First-principles data

Calculations on Ti<sub>3</sub>TaCo<sub>8</sub> (R3m) with PBEsol yield a volume of 11.8 Å³/atom.
With r²SCAN, we obtain for Ag<sub>2</sub>PbSnS<sub>4</sub> (C2/m) a volume of 21.1 Å³/atom.
With SevenNet-0 (machine-learned potential), we obtain for VMoN<sub>2</sub> (R-3m) a volume of 9.5 Å³/atom.
Calculations on Ti4IrPd3 (P4/mmm) with PBE yield a volume of 15.8 Å³/atom.
With PBE, we obtain for NbTaN<sub>2</sub> (P-6m2) ((0001) in-plane biaxial strain of -1%) a volume of 10.6 Å³/atom.
With revTPSS, we obtain for KTaSe<sub>3</sub> (Pm-3m) a volume of 26.3 Å³/atom.
Calculations on Sr<sub>2</sub>ScNbO<sub>6</sub> (I4/m) with WC yield a volume of 13.0 Å³/atom.
With PBEsol, we obtain for GaAl2B3N6 (Cm) (-3% uniaxial strain along [100]) a volume of 8.1 Å³/atom.
With PET-OMat-S (machine-learned potential), we obtain for SnSi<sub>2</sub>CGe<sub>2</sub> (Imm2) ((001) in-plane biaxial strain of +1.2%) a volume of 19.9 Å³/atom.
With LAK, we obtain for Sn<sub>2</sub>GeN<sub>4</sub> (P2<sub>1</sub>/m) a volume of 15.5 Å³/atom.
With LDA, we obtain for InBP2 (R3) a volume of 19.4 Å³/atom.
With PBE, we obtain for SiGe (Pmma) ((010) in-plane biaxial strain of -2%) a volume of 21.4 Å³/atom.
Calculations on Cu2NiPbS4 (I-4) (+1.6% uniaxial strain along [001]) with PBEsol yield a volume of 19.1 Å³/atom.
Calculations on hexagonal-diamond Ge (P63/mmc) with SevenNet-l3i5 (machine-learned potential) yield a volume of 23.9 Å³/atom. Measurements on Ge (Fd-3m) find a volume of 22.63 Å³/atom (diffraction).
Calculations on InAl<sub>3</sub>O<sub>6</sub> (R3) ((0001) in-plane biaxial strain of +2.4%) with MACE-MPA-0 (machine-learned potential) yield a volume of 10.0 Å³/atom.
With revPBE, we obtain for Cs2SnI6 (Fm-3m) a volume of 55.9 Å³/atom. In the lab, Cs2SnI6 (Fm-3m) shows a volume of 43.67 Å³/atom (293 K, diffraction).
With PET-MAD-S 1.6 (machine-learned potential), we obtain for Cd<sub>2</sub>ZnF<sub>6</sub> (Immm) a volume of 12.1 Å³/atom.
With PBE+D3(BJ), we obtain for ZnSnO<sub>2</sub> (P4mm) (remark: doubtful) a volume of 16.8 Å³/atom.
With PBE, we obtain for Ga3As2Sb (Pm) a volume of 25.8 Å³/atom.
Calculations on hexagonal nickel(II) selenide (P6<sub>3</sub>/mmc) ((11-20) in-plane biaxial strain of +1%) with PET-MAD-S 1.6 (machine-learned potential) yield a volume of 15.2 Å³/atom. When unstrained NiSe (P63/mmc) is measured, the volume is 15.51 Å³/atom (diffraction).
Calculations on TbAgMn6O8 (R3) with PBE+U yield a volume of 12.9 Å³/atom.
Calculations on HfV<sub>2</sub>TiSi<sub>8</sub> (Cm) ((001) in-plane biaxial strain of -0.5%) with MACE-MPA-0 (machine-learned potential) yield a volume of 14.0 Å³/atom.
With PBEsol, we obtain for LuScTa<sub>2</sub>O<sub>8</sub> (P2) ((001) in-plane biaxial strain of -0.75%) a volume of 11.8 Å³/atom.
With PBE, we obtain for Nb4Mo6Mn5 (P42/mnm) a volume of 14.9 Å³/atom.
Calculations on GeSi7 (R3) with PBE yield a volume of 18.8 Å³/atom.
With PBEsol, we obtain for MnFeNi<sub>6</sub> (P4/mmm) a volume of 10.7 Å³/atom.
Calculations on Sn<sub>3</sub>C<sub>2</sub>Ge (P3m1) ((0001) in-plane biaxial strain of -1.2%) with revPBE+D3(BJ) yield a volume of 19.4 Å³/atom.
With PBEsol, we obtain for HgZn<sub>4</sub>S<sub>3</sub>Se<sub>2</sub> (Cm) ((0001) in-plane biaxial strain of +1%) a volume of 21.9 Å³/atom.
With PBEsol, we obtain for HgCd<sub>3</sub>Zn<sub>3</sub>Se<sub>7</sub> (R3m) a volume of 25.6 Å³/atom.
Calculations on HfZr5Ti4Si6 (Amm2) (+1% biaxial strain in the (001) plane) with PET-OMAD-S (machine-learned potential) yield a volume of 17.3 Å³/atom.
With PBE+U, we obtain for PbNbVO<sub>6</sub> (R3) a volume of 13.8 Å³/atom.
Calculations on jacutingaite (Pt<sub>2</sub>HgSe<sub>3</sub>) with PBEsol yield a volume of 20.7 Å³/atom. When Pt2HgSe3 (C2/m) is measured, the volume is 23.82 Å³/atom (diffraction).